monoclinic ordered Ga0.25Al0.75P0.5As0.5 in Pm, monoclinic was studied in PBEsol, where its calculated direct band gap equals 1.206 eV.

Within PW91, Sn5GeSi4 in Imm2 is found to have a calculated direct band gap of 0.576 eV.

monoclinic InGa3Al2N6 in Cm, monoclinic (+3.38% shear strain between [100] and [010]) was studied in HSE06@PBE, where its calculated direct band gap equals 2.747 eV.

As measured, LiTaO3 (R3c) has a smallest direct gap of 4.9 eV (298 K). Within PBEsol, orthorhombic LiTaO3 (lithium tantalate) in Cmcm, orthorhombic is found to have a calculated direct band gap of 3.776 eV.

Measurements on KCl (Fm-3m) find a band gap of 8.4 eV (direct). Within GW (G0W0@PBE), rock-salt KCl in Fm-3m is found to have a calculated direct band gap of 8.114 eV.

Within rSCAN, Sr3WO6 in R-3 is found to have a calculated direct band gap of 3.642 eV.

Within HSE06@PBE, a sheet of SnPbSSe (+0.75% biaxial strain in its plane) is found to have a calculated direct band gap of 1.189 eV.

tetragonal Sr2BiTaO6 in I4/m, tetragonal was studied in HSE06@PBE, where its calculated direct band gap equals 3.900 eV.

Within GLLB-SC, Mg4SeTe3 in I-42m is found to have a calculated direct band gap of 4.321 eV.

Within GW (G0W0@PBE), trigonal ordered Si0.5Ge0.5 in P-3m1, trigonal (remark: doubtful: the step to a band edge, which was taken from another method's bands, may not hold here) is found to have a calculated direct band gap of 0.920 eV.

orthorhombic AlB3N4 in Imm2, orthorhombic (at 3 GPa) was studied in r²SCAN, where its calculated direct band gap equals 3.574 eV.

tetragonal ordered Hf0.5Zr0.5GeO4 in I-4, tetragonal (+1.6% biaxial strain in the (001) plane) was studied in HSE06@PBE, where its calculated direct band gap equals 5.622 eV.

trigonal ordered W0.5Mo0.5S1.5Te0.5 in P3m1, trigonal (-4.5% biaxial strain in the (0001) plane) was studied in HSE06@PBE, where its calculated direct band gap equals 1.393 eV.

Within r²SCAN, Zn2SSe in Pmn21 is found to have a calculated direct band gap of 2.150 eV.

Within B3LYP, orthorhombic Ba3HfTi2O9 in Pmm2, orthorhombic (+1.6% uniaxial strain along [010]) is found to have a calculated direct band gap of 4.188 eV.

Within r²SCAN, Pb6CdSe7 in R-3m is found to have a calculated direct band gap of 0.616 eV.

K2PtCl6-type rubidium hexachlorotitanate was studied in LDA, where its calculated direct band gap equals 2.060 eV.

As measured, InSbSe3 (Pnma) has a band gap of 0.92 eV (optical measurement). Within GW (G0W0@PBE), InSbSe3 in R3m is found to have a calculated direct band gap of 0.833 eV.

Within PBE0, orthorhombic RuSe2 (ruthenium diselenide) in Pnnm, orthorhombic (-0.8% uniaxial strain along [010]) is found to have a calculated direct band gap of 2.587 eV.

Within GW (G0W0@PBE), monoclinic SnGe2Se3 in Cm, monoclinic (remark: doubtful: the step to a band edge, which was taken from another method's bands, may not hold here) is found to have a calculated direct band gap of 0.168 eV.

Within PBE0@PBE, monoclinic ordered Al0.5In1.5O3 in Cm, monoclinic is found to have a calculated direct band gap of 3.482 eV.

As measured, unstrained CdGa2O4 (Fd-3m) has a band gap of 3.5 eV (powder, diffuse reflectance). Within HSE06@PBE, spinel cadmium gallate in Fd-3m, cubic (-1% biaxial strain in the (001) plane) is found to have a calculated direct band gap of 3.344 eV.

ScInN2 in R-3m was studied in r²SCAN, where its calculated direct band gap equals 3.103 eV.

Within r2SCAN+D3(BJ), triclinic Te5Se7 in P1, triclinic (+1% biaxial strain in the (001) plane) is found to have a calculated direct band gap of 0.474 eV.

When GaAlO3 (alloy, R-3c) is measured, the band gap is 6.45 eV (film, XPS energy-loss onset). Within GW (G0W0@PBE), GaAlO3 in R32 is found to have a calculated direct band gap of 6.479 eV.

Within WC, calcite-type zinc carbonate (-3.6% uniaxial strain along [0001]) is found to have a calculated direct band gap of 4.647 eV.

Experimentally, SrGeO3 (cubic perovskite, Pm-3m) at ambient pressure has a smallest direct gap of 3.5 eV. Within HSE06@PBE, rhombohedral SrGeO3 (strontium germanate) in R32, rhombohedral (at 15 GPa) is found to have a calculated direct band gap of 3.678 eV.

Within PBEsol, rhombohedral ordered Zn0.5Cd0.5CO3 in R-3, rhombohedral is found to have a calculated direct band gap of 4.036 eV.

In experiments on BaTiO3 (tetragonal, P4mm), the smallest direct gap is 3.05 eV (single crystal, 298 K, from k^2 extrapolation, optical absorption edge). Within HSE03, orthorhombic BTO is found to have a calculated direct band gap of 4.074 eV.

As measured, unstrained SiC (3C, F-43m) has a smallest direct gap of 5.8 eV (X5v-X1c critical point transition, assigned with band calculation, reflectivity). 3C-silicon carbide (-1% biaxial strain in the (111) plane) was studied in GW (G0W0@PBE), where its calculated direct band gap equals 5.527 eV.

As measured, Cd0.25Zn0.75S (alloy, P63mc) has a band gap of 3.2 eV (film, optical absorption). trigonal ordered Cd0.25Zn0.75S in P3m1, trigonal (+2.4% uniaxial strain along [1-100]) was studied in HSE06@PBE, where its calculated direct band gap equals 2.619 eV.

Within PBE, RbLiTa2O6 in P4/mmm is found to have a calculated direct band gap of 2.300 eV.